Experiment gives LaCrO3 (Pnma) a formation enthalpy of -1536 kJ/mol, or -3.184 eV/atom (298.15 K, from solid-state cell emf measured at 875-1175 K).
Q: What does r2SCAN+U give for orthorhombic LaCrO3?
A: The E_f is -3.20 eV atom⁻¹.